First-principles data

When UNi2P2 [I4/mmm] (+1.5% uniaxial strain along [110]) is calculated with HSE06 hybrid DFT, the net magnetic moment is 0.48 μB/atom.

We ran DFT (PBEsol) on Pt2Co3Rh [Pmm2, no. 25] and found that its net magnetic moment is 1.11 μB/atom.

We ran HSE06 hybrid DFT on Rb3ErV2O8 [P-3m1, no. 164] (remark: not the ground state) and found that its net magnetic moment is 0.21 μB/atom.

We ran HISS on Ta2VFe3 [R-3m, no. 166] (parallel spins) and found that its net magnetic moment is 1.12 μB/atom.

When Mn4FeAl2O [P-3m1, no. 164] is calculated with DFT (PBEsol) (remark: doubtful), the net magnetic moment is 0.97 μB/atom.

When BaYb2NiO5 [Immm] (+1.5% uniaxial strain along [001]) is calculated with r2SCAN meta-GGA (remark: 4f moments left out), the net magnetic moment is 0.22 μB/atom.

We ran r2SCAN meta-GGA on CeAuGe [P6_3mc, no. 186] ((11-20)-plane biaxial strain: -2.4%, cell clamped out of plane) and found that its net magnetic moment is 0.33 μB/atom.

We ran r2SCAN meta-GGA on β-NiMn and found that its net magnetic moment is 2.40 μB/atom.

We ran r2SCAN meta-GGA on ErFeGa5 [P4/mmm] and found that its net magnetic moment is 0.55 μB/atom.

When PrRuSi [P4/nmm, no. 129] (lattice parameters set to PrNiSi values) is calculated with r2SCAN meta-GGA (remark: 4f moments left out), the net magnetic moment is 0.00 μB/atom.

We ran BLYP on MgMnRh2 [Fm-3m, no. 225] (lattice parameters set to MgTaRh2 values) and found that its net magnetic moment is 1.04 μB/atom.

When MnCo3Ga2 [P-3m1] is calculated with optB88-vdW, the net magnetic moment is 0.74 μB/atom.

When MnFe2PdNi2 [Pmmm, no. 47] (4.5 GPa) is calculated with r2SCAN meta-GGA, the net magnetic moment is 0.00 μB/atom.

When L12 Ni3In (+4.5% shear, axes [001] and [110]) is calculated with DFT-LDA, the net magnetic moment is 0.00 μB/atom.

We ran r2SCAN meta-GGA on fcc Co and found that its net magnetic moment is 1.87 μB/atom. When it is measured, the saturation moment per atom is 1.739 μB (fcc).

We ran PBEsol+SOC on FeNi5 [P-62m, no. 189] and found that its net magnetic moment is 0.95 μB/atom.

When CeRu2As2 [I4/mmm] (+2% biaxial strain in the (001) plane) is calculated with DFT-LDA, the net magnetic moment is 0.09 μB/atom. In the lab, unstrained CeRu2As2 (I4/mmm) shows a saturation moment per atom of 0.234 μB (powder, in a saturating field, along c, 2 K, high-field magnetisation along the easy axis).

We ran LAK on Ti2RuFeO6 [Cm, no. 8] and found that its net magnetic moment is 0.40 μB/atom.

When MgMnCl4 [P2/m, no. 10] is calculated with r2SCAN+rVV10, the net magnetic moment is 0.83 μB/atom.

When CrRu2Ni9 [P4/mmm, no. 123] is calculated with DFT (PBEsol), the net magnetic moment is 0.18 μB/atom.

When CrPt3 [P6_3/mmc, no. 194] (↑↑↓↓ spin order) is calculated with OFR2, the net magnetic moment is 0.00 μB/atom. In the lab, CrPt3 (Cu3Au type, Pm-3m) shows a saturation moment per atom of 0.545 μB (0 K, ordered state).

When Hf2Co6B [Fm-3m, no. 225] is calculated with r2SCAN-L, the net magnetic moment is 0.31 μB/atom.

We ran DFT-LDA on HfZr3Co4Pt4In4 [P-43m, no. 215] (noncollinear tetrahedral spin configuration) and found that its net magnetic moment is 0.00 μB/atom.

When MnFeCoNi5 [Amm2] is calculated with optB88-vdW+SOC, the net magnetic moment is 1.28 μB/atom.

We ran DFT (PBEsol) on PdMnO2 [R-3m, no. 166] and found that its net magnetic moment is 0.53 μB/atom.

We ran DFT (PBEsol) on Nb2CoIrNi8 [P-4m2, no. 115] (+1.6% uniaxial strain parallel to [100]) and found that its net magnetic moment is 0.24 μB/atom.

We ran OFR2 on Sr3NbFe2O9 [P-3m1, no. 164] and found that its net magnetic moment is 0.47 μB/atom.

We ran TM on Mo4GaTe4Se4 [F-43m, no. 216] ((001)-plane biaxial strain: +1.5%, cell clamped out of plane) (remark: doubtful: the smearing may have much effect on the result) and found that its net magnetic moment is 0.07 μB/atom.

We ran DFT (PBEsol) on Fe3Si [Fm-3m] (-4.5% uniaxial strain along [111], other dimensions held) and found that its net magnetic moment is 1.05 μB/atom. In experiments on unstrained Fe3Si (DO3, Fm-3m), the saturation moment per atom is 1.2 μB (extrapolated to 0 K).

We ran DFT (PBEsol) on Ca3Ni2O5 [Cmmm, no. 65] and found that its net magnetic moment is 0.06 μB/atom.

When Na6CrS4 [P6_3mc, no. 186] (collinear AFM, moments changing sign from one (0001) plane to the next) is calculated with DFT (PBEsol), the net magnetic moment is 0.00 μB/atom.

We ran r2SCAN meta-GGA on Ti2CoVSi2 [R3m, no. 160] and found that its net magnetic moment is 0.28 μB/atom.